First-principles data

Crystal & Symmetry & Functional & Remark & Result & experiment \\
\hline
rock-salt RbI & Fm-3m & PBE+D3 & without LO-TO splitting & highest-frequency Γ mode without LO–TO splitting 76 cm⁻¹ & RbI (Fm-3m): highest zone-centre phonon 76 cm⁻¹ (film, far-infrared transmission) \\
cubic SiP$_2$O$_7$ & Pa$\bar{3}$ & PBE0 & - & calculated electronic band gap 8.75 eV & - \\
β-BeI$_2$ & - & PBE & it relaxed far from the starting structure & V/N 38.8 Å^3/atom & volume 33.01 Å³/atom (diffraction) \\
NaCl-type YbP & - & optB88-vdW & - & orientation-averaged shear modulus G 40.6 GPa; E$_{iso}$ 102 GPa; Poisson's ratio of a randomly oriented polycrystal 0.256; second-order elastic constant C$_{11}$ 174 GPa; second-order elastic constant C$_{12}$ 17.5 GPa; second-order elastic constant C$_{13}$ 17.5 GPa & C11 270.3 GPa (NaCl structure, single crystal, Brillouin scattering), C12 150.4 GPa (NaCl structure, single crystal, Brillouin scattering) \\